Simulation summary

Co2NiCaO6 in Cmcm; r2SCAN; E_form: -1.70 eV per atom
Mo2C8O2NCl4 in Amm2; r2SCAN+rVV10; E_form: -0.68 eV per atom
ordered Cd0.25Zn0.75Se in C2; r2SCAN+rVV10; E_form: -0.80 eV per atom
ZrCaN2 in R-3m; r2SCAN; E_form: -1.77 eV per atom
Al3Sc2Nd3O12 in Ia-3d; r2SCAN; E_form: -3.64 eV per atom
Zr2TiCl6 in P63/m; r2SCAN+U+rVV10; E_form: -1.86 eV per atom
KNaAl2Sb8 in Pmn21; r2SCAN+rVV10; E_form: -0.26 eV per atom
Mg4LuKS6 in R-3m; HSE06; E_form: -1.71 eV per atom
Hf2CN4 in P-3m1; r2SCAN; E_form: -1.31 eV per atom
CrBe23O24 in P3m1; r2SCAN+U; E_form: -2.93 eV per atom
Bi4Rb3O12 in Im-3m; r2SCAN; E_form: -0.96 eV per atom
CuLiH2 in P-4m2; HSE06; E_form: -0.20 eV per atom
Mo2CH in R-3m; r2SCAN; E_form: -0.12 eV per atom
TiLi2O3 in Immm; HSE06; E_form: -2.73 eV per atom; vs experiment: TiLi2O3 (C2/c): formation enthalpy = -2.886 eV/atom (298.15 K, National Bureau of Standards selected value)
SrTeO3 in P21/c; HSE06; E_form: -1.95 eV per atom
CuNb2Ti in R-3m; r2SCAN; E_form: 0.04 eV per atom
Ni5SbAs in P4/mmm; r2SCAN; E_form: -0.17 eV per atom
Ni2MgGe in Fm-3m; PBEsol; E_form: -0.31 eV per atom
Ta3B2S3 in P3m1; r2SCAN; E_form: -1.00 eV per atom
LiMo2O6 in P-1; r2SCAN+U; E_form: -2.01 eV per atom
ordered Sc0.5Ga0.5N in Pmc21; r2SCAN; E_form: -1.22 eV per atom
Li4VO4F in Cc; r2SCAN; E_form: -2.64 eV per atom
Tl3GeTe3 in R-3; r2SCAN+rVV10; E_form: -0.25 eV per atom
La2Cu2O5 in Pnma; r2SCAN+U; E_form: -2.40 eV per atom